Simulation summary

crystal  symmetry  case  measured  theory  remark  result
Ge2 S1 Se1  -  2D form  -  DFT (PBEsol)  -  unit-cell parameter a 3.848 Å; b-axis lattice constant 4.038 Å; average nearest-neighbour interatomic distance 2.443 Å; geometric thickness (center to center of the outermost atoms) 2.493 Å; shortest Se nearest-neighbour distance 2.516 Å; maximum first-shell Se–neighbour separation r$_{max}$ 2.640 Å
CsCu2I3  Cmcm  +0.75% biaxial strain in the (010) plane  CsCu2I3 (Cmcm): a = 10.505, b = 13.147, c = 6.072 Å (diffraction, on the paper's own axes); unstrained CsCu2I3 (Cmcm): density = 5.01 g/cm³ (single crystal)  DFT (r2SCAN)  -  unit-cell parameter a 11.51 Å; b-axis lattice constant 13.76 Å; unit-cell parameter c 5.553 Å; density 4.840 g/cm3; average nearest-neighbour interatomic distance 2.831 Å; shortest Cs nearest-neighbour distance 3.881 Å
TaMo3S4Se4  P3m1  -1% biaxial strain in the (0001) plane  -  rev-vdW-DF2  -  unit-cell parameter a 3.237 Å; unit-cell parameter c 25.36 Å; density 6.585 g/cm3; average nearest-neighbour interatomic distance 2.486 Å; shortest Ta nearest-neighbour distance 2.567 Å; maximum first-shell Ta–neighbour separation r$_{max}$ 2.568 Å
Co2 Fe3  Fmmm  -2% equibiaxial strain in (100)  -  DFT (PBEsol)  -  unit-cell parameter a 2.863 Å; b-axis lattice constant 3.868 Å; unit-cell parameter c 19.38 Å; density 8.834 g/cm3; average nearest-neighbour interatomic distance 2.396 Å; shortest Fe nearest-neighbour distance 2.400 Å
Cd1 N2 Si1  R3m  +1% equibiaxial strain in (0001)  -  DFT (PBEsol)  -  unit-cell parameter a 3.164 Å; unit-cell parameter c 17.04 Å; density 5.683 g/cm3; average nearest-neighbour interatomic distance 1.838 Å; shortest Si nearest-neighbour distance 1.634 Å; maximum first-shell Si–neighbour separation r$_{max}$ 1.634 Å
Li2MgZrO4  I-4m2  -  -  DFT (r2SCAN)  -  unit-cell parameter a 4.209 Å; unit-cell parameter c 8.955 Å; density 4.050 g/cm3; average nearest-neighbour interatomic distance 2.095 Å; shortest Li nearest-neighbour distance 2.108 Å; maximum first-shell Li–neighbour separation r$_{max}$ 2.362 Å
Co1 Mn1 Ni6  P4/mmm  uniaxial [001] strain of -3%  -  DFT (PBE)  -  unit-cell parameter a 3.586 Å; unit-cell parameter c 6.899 Å; density 8.723 g/cm3; average nearest-neighbour interatomic distance 2.474 Å; shortest Ni nearest-neighbour distance 2.460 Å; maximum first-shell Ni–neighbour separation r$_{max}$ 2.536 Å
Ba1 Cu2 Se4 Sn1  Ama2  -0.8% equibiaxial strain in (100)  Ba1 Cu2 Se4 Sn1 (Ama2): a = 11.101 Å (single crystal, 296 K, single-crystal X-ray diffraction, on the paper's own axes); unstrained Ba1 Cu2 Se4 Sn1 (orthorhombic, Ama2): density = 5.555 g/cm³ (calculated from X-ray cell)  DFT (PBE)  -  unit-cell parameter a 11.29 Å; b-axis lattice constant 11.34 Å; unit-cell parameter c 6.794 Å; density 5.343 g/cm3; average nearest-neighbour interatomic distance 2.586 Å; shortest Se nearest-neighbour distance 2.442 Å
Cu1 Os1 Zr2  P4/mmm  uniaxial [110] strain of -1.6%  -  DFT (PBE)  -  unit-cell parameter a 3.242 Å; unit-cell parameter c 6.687 Å; density 10.31 g/cm3; average nearest-neighbour interatomic distance 2.815 Å; shortest Cu nearest-neighbour distance 2.825 Å; maximum first-shell Cu–neighbour separation r$_{max}$ 2.864 Å
TiO$_{2}$-II  -  uniaxial [001] strain of +0.8%  TiO2 (Pbcn): a = 4.531, b = 5.501, c = 4.906 Å (powder, on the paper's own axes); unstrained TiO2 (columbite TiO2-II, Pbcn): density = 4.33 g/cm³  DFT (PBEsol)  -  unit-cell parameter a 4.526 Å; b-axis lattice constant 5.488 Å; unit-cell parameter c 4.925 Å; density 4.337 g/cm3; average nearest-neighbour interatomic distance 1.873 Å; shortest O nearest-neighbour distance 1.873 Å
h-BN  P6$_{3}$/mmc  at 2 GPa  BN (hexagonal, P63/mmc) at ambient pressure: density = 2.27 g/cm³ (theoretical density); BN (hexagonal, graphite-type, P63/mmc) at ambient pressure: a = 2.504 Å  rev-vdW-DF2  -  unit-cell parameter a 2.505 Å; unit-cell parameter c 6.268 Å; density 2.419 g/cm3; average nearest-neighbour interatomic distance 1.446 Å; shortest N nearest-neighbour distance 1.446 Å; maximum first-shell N–neighbour separation r$_{max}$ 1.446 Å
KYS2  R-3m  -  a = 4.022 Å (X-ray diffraction)  DFT (PBE)  -  unit-cell parameter a 4.046 Å; unit-cell parameter c 22.05 Å; density 3.063 g/cm3; average nearest-neighbour interatomic distance 2.876 Å; shortest K nearest-neighbour distance 3.203 Å; maximum first-shell K–neighbour separation r$_{max}$ 3.203 Å
GdH3O3  P63/m  -0.5% biaxial strain in the (0001) plane  unstrained GdH3O3 (P63/m): density = 5.56 g/cm³; unstrained GdH3O3 (hexagonal, P63/m): a = 6.329, c = 3.631 Å  DFT (PBE)  -  unit-cell parameter a 6.383 Å; unit-cell parameter c 3.634 Å; density 5.395 g/cm3; average nearest-neighbour interatomic distance 1.187 Å; shortest Gd nearest-neighbour distance 2.467 Å; maximum first-shell Gd–neighbour separation r$_{max}$ 2.818 Å
As5 Bi3  R3m  at 3 GPa  -  DFT (PBEsol)  -  unit-cell parameter a 8.135 Å; unit-cell parameter c 10.37 Å; density 8.398 g/cm3; average nearest-neighbour interatomic distance 2.658 Å; shortest Bi nearest-neighbour distance 2.789 Å; maximum first-shell Bi–neighbour separation r$_{max}$ 3.055 Å
Bi1 In1  P4/nmm  uniaxial [001] strain of -2.4%  unstrained Bi1 In1 (anti-PbO type, P4/nmm): a = 5.005, c = 4.771 Å  DFT (PBE)  -  unit-cell parameter a 4.995 Å; unit-cell parameter c 4.965 Å; density 8.682 g/cm3; average nearest-neighbour interatomic distance 3.164 Å; shortest Bi nearest-neighbour distance 3.164 Å; maximum first-shell Bi–neighbour separation r$_{max}$ 3.164 Å
Fe4 Ge5 Sn2 Ti4  Fmm2  -  -  DFT (PBE)  -  unit-cell parameter a 5.099 Å; b-axis lattice constant 19.11 Å; unit-cell parameter c 19.09 Å
Nb1 Re1 V2 Zr2  C2/m  -1.5% equibiaxial strain in (010)  -  DFT (PBEsol)  -  unit-cell parameter a 8.829 Å; b-axis lattice constant 5.367 Å; unit-cell parameter c 5.175 Å; density 9.224 g/cm3; average nearest-neighbour interatomic distance 2.721 Å; shortest Re nearest-neighbour distance 2.583 Å
Mo1 Se1 Te1  -  2D form  -  DFT (r2SCAN)  -  unit-cell parameter a 3.439 Å; b-axis lattice constant 5.945 Å; average nearest-neighbour interatomic distance 2.596 Å; geometric thickness (center to center of the outermost atoms) 3.630 Å; shortest Se nearest-neighbour distance 2.532 Å; maximum first-shell Se–neighbour separation r$_{max}$ 2.548 Å
Al1 O3 Sc1  I4/mcm  -  Al1 O3 Sc1 (perovskite, Pnma): density = 4.28 g/cm³  DFT (PBEsol)  -  unit-cell parameter a 5.108 Å; unit-cell parameter c 7.160 Å; density 4.265 g/cm3; average nearest-neighbour interatomic distance 1.908 Å; closest interatomic contact involving aluminum 1.790 Å
Mo1 Te2  -  2D form  -  DFT (PBE)  -  unit-cell parameter a 3.545 Å; average nearest-neighbour interatomic distance 2.730 Å; geometric thickness (center to center of the outermost atoms) 3.612 Å; shortest Te nearest-neighbour distance 2.730 Å; maximum first-shell Te–neighbour separation r$_{max}$ 2.730 Å
Al2 C2 Sc2 Si1  R3m  -  -  DFT (PBEsol)  -  unit-cell parameter a 3.499 Å; unit-cell parameter c 31.67 Å; density 2.908 g/cm3; average nearest-neighbour interatomic distance 2.178 Å
Al3 In2 N8 Sc3  Cm  -  -  DFT (r2SCAN)  -  unit-cell parameter a 9.752 Å; b-axis lattice constant 4.453 Å; unit-cell parameter c 8.820 Å; density 5.422 g/cm3; average nearest-neighbour interatomic distance 2.082 Å; conventional unit cell angle β 116.9 deg
Ge1 Ni1 Pt5 Si5  Pm  -  -  DFT (PBE)  -  unit-cell parameter a 6.021 Å; b-axis lattice constant 3.459 Å; unit-cell parameter c 8.430 Å; density 11.80 g/cm3; average nearest-neighbour interatomic distance 2.440 Å; conventional unit cell angle β 91.66 deg
Al1 As3 Ga1 In1  P3m1  uniaxial [11$\bar{2}$0] strain of -0.75%  -  DFT (PBE)  -  unit-cell parameter a 4.162 Å; unit-cell parameter c 10.24 Å; density 4.741 g/cm3; average nearest-neighbour interatomic distance 2.511 Å; shortest Al nearest-neighbour distance 2.468 Å; maximum first-shell Al–neighbour separation r$_{max}$ 2.524 Å
Hf2 K1 La1 O6  Fm$\bar{3}$m  -  -  DFT (PBE)  -  unit-cell parameter a 8.281 Å; density 7.380 g/cm3; average nearest-neighbour interatomic distance 2.242 Å
Mo3 N4 Ti1  P$\bar{6}$m2  -  -  DFT (r2SCAN)  -  unit-cell parameter a 2.848 Å; unit-cell parameter c 11.32 Å; density 8.179 g/cm3; average nearest-neighbour interatomic distance 2.142 Å; shortest N nearest-neighbour distance 2.125 Å; maximum first-shell N–neighbour separation r$_{max}$ 2.249 Å
Cd1 Mg5 O6  Cm  -  -  DFT (PBEsol)  -  unit-cell parameter a 10.60 Å; b-axis lattice constant 3.545 Å; unit-cell parameter c 7.547 Å; density 3.866 g/cm3; average nearest-neighbour interatomic distance 2.034 Å; conventional unit cell angle β 90.84 deg
GdY3Fe4O12  Pm  -  -  PBE+U  -  unit-cell parameter a 5.341 Å; b-axis lattice constant 7.715 Å; unit-cell parameter c 5.639 Å; conventional unit cell angle β 90.00 deg
Al1 Hf2 O8 V1  I$\bar{4}$  +2.4% equibiaxial strain in (001)  -  DFT (PBE)  -  unit-cell parameter a 5.027 Å; unit-cell parameter c 10.28 Å; density 7.196 g/cm3; average nearest-neighbour interatomic distance 1.871 Å; shortest V nearest-neighbour distance 1.763 Å; maximum first-shell V–neighbour separation r$_{max}$ 1.763 Å
Ag1 Li1 Se1  P2$_{1}$  -  -  DFT (PBEsol)  -  unit-cell parameter a 4.105 Å; b-axis lattice constant 7.865 Å; unit-cell parameter c 6.751 Å; density 5.907 g/cm3; average nearest-neighbour interatomic distance 2.631 Å; conventional unit cell angle β 91.47 deg
Mn1 O6 Sr2 Ti1  P4/mmm  at 12 GPa  -  DFT (PBEsol)  not the ground state  unit-cell parameter a 3.778 Å; unit-cell parameter c 7.503 Å; density 5.799 g/cm3; average nearest-neighbour interatomic distance 2.021 Å; shortest Ti nearest-neighbour distance 1.889 Å; maximum first-shell Ti–neighbour separation r$_{max}$ 1.919 Å
Co3 Ge1 Pd1 Si3  R3  -  -  DFT (PBE)  -  unit-cell parameter a 6.448 Å; unit-cell parameter c 8.088 Å; density 7.528 g/cm3; average nearest-neighbour interatomic distance 2.359 Å